DFT results

PET-MAD-S 1.6 (machine-learned potential) gives As2 In5 P1 Sb2 (Imm2, No. 44) (+3.6% shear strain between [100] and [001]) (remark: without LO-TO splitting) a maximum zone-center phonon frequency (no LO-TO splitting) of 305 cm^-1.
HSE predicts that Se1 Si2 Te1 Zr2 (P4mm, No. 99) (+2% biaxial strain in the (110) plane) (remark: without LO-TO splitting) has a maximum zone-center phonon frequency (no LO-TO splitting) of 345 cm^-1.
GGA-PBEsol gives ordered Sb2S2.5Te0.5 (C2/m, No. 12) (remark: without LO-TO splitting) a maximum zone-center phonon frequency (no LO-TO splitting) of 335 cm^-1.
BEEF-vdW predicts that As2 Co2 Hf1 Zr1 (P-4m2, No. 115) (remark: without LO-TO splitting) has a maximum zone-center phonon frequency (no LO-TO splitting) of 262 cm^-1.
HSE06+D3 predicts that S (Cmme, No. 67) (at 1 GPa) (remark: without LO-TO splitting) has a maximum zone-center phonon frequency (no LO-TO splitting) of 778 cm^-1. As measured, S (Fddd) at ambient pressure has a highest zone-centre phonon of 477 cm⁻¹ (the highest of the modes with A_g symmetry, below 20 K, by vibrational spectroscopy).
r²SCAN predicts that ordered In0.75Al0.25Sb (Pmm2, No. 25) (remark: without LO-TO splitting) has a maximum zone-center phonon frequency (no LO-TO splitting) of 303 cm^-1.
MACE-MPA-0 (machine-learned potential) predicts that MnCo2Al (Fm-3m) (+0.8% biaxial strain in the (001) plane) (remark: without LO-TO splitting) has a maximum zone-center phonon frequency (no LO-TO splitting) of 323 cm^-1.
r²SCAN gives Al1 Ga4 In1 Sb6 (P3m1, No. 156) (-4.5% uniaxial strain along [11-20]) (remark: without LO-TO splitting) a maximum zone-center phonon frequency (no LO-TO splitting) of 329 cm^-1.
GGA-PBEsol predicts that Ca1 F4 Hg1 (P4/mmm, No. 123) (remark: without LO-TO splitting) has a maximum zone-center phonon frequency (no LO-TO splitting) of 375 cm^-1.
HSE gives Ag1 Ti1 (Pmma, No. 51) (+2.4% biaxial strain in the (010) plane, other dimensions held) (remark: without LO-TO splitting) a maximum zone-center phonon frequency (no LO-TO splitting) of 194 cm^-1.
MACE-MPA-0 (machine-learned potential) gives C2 N4 Nb1 Zr5 (Amm2, No. 38) (remark: without LO-TO splitting) a maximum zone-center phonon frequency (no LO-TO splitting) of 595 cm^-1.
GGA-PBEsol predicts that ramsdellite TiO2 (Pnma, No. 62) (remark: without LO-TO splitting) has a maximum zone-center phonon frequency (no LO-TO splitting) of 837 cm^-1. When TiO2 (rutile, P42/mnm) is measured, the highest zone-centre phonon is 826 cm⁻¹ (B2g, highest Raman-active mode).